anisotropic Eliashberg theory in r2SCAN gives β1-AlCu₃ a superconducting temperature by anisotropic Eliashberg theory in r2SCAN of 0.0 K.

r²SCAN predicts that InTi₂W (Fm3̄m) has a density of 9.58 g/cm³, an energy above competing phases of 107 meV/atom, a cohesive energy of 5.05 eV/atom and a states at Fermi level of 0.71 per eV per atom.

r2SCAN+rVV10 gives Sb₄Sc₅Te (Immm) a density of 5.55 g/cm³, an energy above competing phases of 5 meV/atom, a cohesive energy of 4.67 eV/atom and a states at Fermi level of 0.25 per eV per atom.

HSE06 predicts that Na₂O₇Si₂Zn₂ (Ama2) has a computed least direct gap of 5.56 eV, a density of 3.52 g/cm³ and an energy above competing phases of -1 meV/atom.

HSE06 gives CdCu₄S₈Sn₂Zn (P4̄2m) a birefringence at 248 nm on HSE06's bands of 0.068 and a refractive index at 248 nm on HSE06's bands of 3.02.

HSE06 gives O₈Se₂VY (P2₁/c) a volume of 17 Å³ per atom. Experimentally, O8Se2VY (Aem2) has a volume of 12.89 Å³/atom (298 K, diffraction).

r²SCAN predicts that Al2Mo3O12 (Pbcn) has a net magnetic moment of 0.0 μB per atom.

r²SCAN gives kesterite Cu₂Se₄SnZn (I4̄) a free path beyond which half of the heat is carried at 300 K by the Boltzmann equation in r2SCAN of 226.4 nm and a share of the heat-carrying phonons' scattering that is by four-phonon collisions at 300 K by the Boltzmann equation in r2SCAN of 17.0 %.